Computed values

At the mBJ level, hexagonal cadmium selenide shows an electron effective mass m* of 0.17 m_e. Experiment gives it an electron mass of 0.13 m_e (at Γ).

At the LDA (VWN) level, Ti2Co (space group I4/mmm) (+1.2% uniaxial strain along [110]) shows a calculated bandgap energy of 0.00 eV. When unstrained Ti2Co (Fd-3m) is measured, the band gap is 0 eV (a metal, no gap).

At the PET-OMat-S (machine-learned potential) level, Zr3FeCu (space group Fmmm) shows a frequency of the lowest Γ-point optical mode (negative values denote imaginary frequencies) of 74.71 1/cm.

According to LAK, LaPtAsO (space group P4/nmm) has a DOS within ~0.2 eV of E$_F$ of 0.348 states/eV per atom.

According to HSE, WInO$_4$ (space group #164) (-3% equibiaxial strain in (10-10)) has a calculated min. direct gap of 4.747 eV, an E$_{strain}$ of 6.667 meV per atom and a half-trace of the in-plane stress tensor (compression negative) of -1.717 GPa.

At the GGA-PBEsol level, VPt2Al4 (space group R-3m) (+3% uniaxial strain along [1-100]) (remark: not the ground state) shows a c-axis lattice parameter of 20.39 Å, a density of 8.394 g/cm3, an average nearest-neighbor distance ⟨d$_{NN}$⟩ of 2.543 Å, a minimum first-shell distance around Pt of 2.523 Å, a longest center-to-vertex distance in the Pt coordination polyhedron of 3.038 Å and a mean transverse strain ε$_{trans}$ of -0.779 %.

At the PBEsol+DMFT level, HfV$_3$O$_6$ (space group #148) (-0.8% equibiaxial strain in (0001)) shows a largest lasting magnetic moment of any d shell in the paramagnetic regime of 0.000 μB and a largest instantaneous d-shell magnetic moment of 1.619 μB.

At the r²SCAN level, Cd8Ge (space group I4/mmm) shows an incompressibility of 58 GPa.

According to BEEF-vdW, Sc$_2$NO (space group #166) (remark: doubtful: it includes the strain energy of another functional's geometry) has a formation energy per atom of -2.52 eV per atom.

According to r2SCAN+D3(BJ), C$_2$H$_6$Hg (space group #14) (1.5 GPa) has an electron effective mass m* of 0.83 m_e.

At the MACE-MPA-0 (machine-learned potential) level, cubic triniobium tin shows a volume per atom of 19.0 A^3/atom. In the lab, it shows a volume of 18.42 Å³/atom (diffraction).

At the WC level, Hf3Sn5C4S2O2 (space group Pm) shows a calculated bandgap energy of 0.00 eV.

At the r²SCAN level, LaLuAsBi (space group #160) (+1.5% equibiaxial strain in (0001)) shows an a of 4.423 Å, a c-axis lattice parameter of 21.26 Å, a density of 8.268 g/cm3, an average nearest-neighbor distance ⟨d$_{NN}$⟩ of 3.034 Å, a minimum first-shell distance around Bi of 3.106 Å and a longest center-to-vertex distance in the Bi coordination polyhedron of 3.283 Å.

At the GGA-PBEsol level, VBBiO (space group P4/nmm) shows a formation energy per atom of -0.16 eV per atom.

At the r²SCAN level, Sc2Co3Fe (space group P63/mmc) (remark: doubtful) shows a volume per atom of 14.0 A^3/atom.

According to PET-OMat-S (machine-learned potential), RbFeF$_6$ (space group #148) has a volume per atom of 16.6 A^3/atom.